Computed values

compound  symmetry  theory  volume per atom [Å3/atom]  measured
Li4GeS4  I-42m, no. 121  r²SCAN  20.2  Li4GeS4 (Pnma): volume = 18.59 Å³/atom (diffraction)
CsCuTe4  P212121  r2SCAN+rVV10  37.5  -
LiAlV2O4  P2/m, no. 10  r2SCAN+U  8.9  -
Li2CN2  P42/mnm  r²SCAN  10.7  Li2CN2 (I4/mmm): volume = 11.78 Å³/atom (diffraction)
MgAl2Ge2  P-3m1  r²SCAN  19.6  -
LuPa2Sc2Pt5  P21/m, no. 11  r²SCAN  20.5  -
La3NiSb5  P63/mcm, no. 193  r²SCAN  27.6  -
SrB2S4  R-3, no. 148  r²SCAN  22.6  volume = 21.93 Å³/atom (diffraction)